[r²SCAN] Ba(BF₄)F (Pmn2₁): formation energy from the elements = -3.7 eV/atom
[HSE06] gallium selenide (Pnnm): calculated E_gap = 1.9 eV; vs lab value: GaSe (P-6m2): band gap 1.91 eV (spectroscopic ellipsometry)
[r²SCAN] Zr₂Zn₃Ga (R-3m), (10-11) slab: surface formation energy = 1.7 J/m²
[the study of doping limits (r2SCAN+rVV10, against HSE06's band edges)] Mg2HgS3 (Cc): VBM-referenced Fermi energy at the hole-doping limit = 0.49 eV, n-type dopability limit below the conduction-band minimum (CBM) = 0.10 eV
[r²SCAN] Sc₂O (P-3m1), (01-12) slab: work function = 2.9 eV
[r²SCAN] ruthenium diselenide (Pnnm): magnetization M = 0.0 μB/atom
[r²SCAN] Zr2MnFe3 (P63/mmc), neutral Fe vacancy, Fe-rich: E_form = 2.9 eV
[the study of adsorption in HSE06 (starting from r2SCAN's structures)] MoRu4Al3 (Im-3m), (110) surface: H adsorption energy (HSE06) = -0.97 eV, CO adsorption energy (HSE06) = -2.207 eV, atomic hydrogen adsorption energy minus CO adsorption energy with the HSE06 hybrid functional = 1.24 eV